Simulation summary

Co (I4/mmm) | DFT-PBEsol | density of states N(E) averaged over approximately EF ± 0.2 eV 1.317 states/eV per atom | average Fermi velocity 3.422 10⁵ m/s | spin polarization P close to the Fermi level -78.22 % | maximum spin magnetic moment on a single atom 1.726 Bohr magnetons [experiment: Co (P63/mmc): ordered moment = 1.72 μB (for Co, 0 K, neutron diffraction)]
YTiO3 (P63/mmc) | PBEsol+U | density of states N(E) averaged over approximately EF ± 0.2 eV 0.254 states/eV per atom | spin polarization P close to the Fermi level 7.84 % | maximum spin magnetic moment on a single atom 0.181 Bohr magnetons [experiment: YTiO3 (Pnma): ordered moment = 0.753 μB (for Ti, the component along the 7.6 Å axis, at 2 K, by neutron diffraction, on a powder)]